At the PBEsol level, fluorite CdF2 [Fm-3m, #225] (under uniaxial strain of -3% in the [110] direction) shows a volume of 13.0 A^3/atom. Measurements on unstrained CdF2 (Fm-3m) find a volume of 13.03 Å³/atom (diffraction). At the MACE-MPA-0 (machine-learned potential) level, HfTi2Ta3N6 [Pmm2, #25] shows a volume of 10.6 A^3/atom. At the PBE level, Ag6ZnSi [Pmm2, #25] ((001) biaxial strain, ε = +1.5%) shows a volume of 17.4 A^3/atom. At the PBEsol level, ordered Ge0.25Si0.75 [R3m, #160] ((0001) biaxial strain, ε = +1%) shows a volume of 21.1 A^3/atom. According to MACE-MPA-0 (machine-learned potential), ordered PbHf0.5Ti0.5O3 [P4/mmm, #123] (pressurized to 15 GPa) has a volume of 12.5 A^3/atom. According to r2SCAN, MgZnHf2O6 [R3] (-0.5% biaxial strain in the (11-20) plane) has a volume of 11.3 A^3/atom. At the LAK level, HfLu [P-6m2, #187] shows a volume of 26.3 A^3/atom. At the CHGNet 0.3.0 (machine-learned potential) level, NiAs-type NiTe [P6_3/mmc, #194] shows a volume of 18.4 A^3/atom. In the lab, NiTe (P63/mmc) shows a volume of 18.15 Å³/atom (diffraction). At the PBEsol level, MgO [Pm-3n, #223] shows a volume of 14.6 A^3/atom. Experiment gives MgO (Fm-3m) a volume of 9.33 Å³/atom (298 K, diffraction). At the vdW-DF-cx level, NaZnCO3F [P-6m2, #187] shows a volume of 11.4 A^3/atom. According to PET-OMAD-S (machine-learned potential), Hf4C3N [Pm-3m, #221] has a volume of 12.0 A^3/atom. At the LDA level, PbSiSb2 [R3m, #160] shows a volume of 33.4 A^3/atom.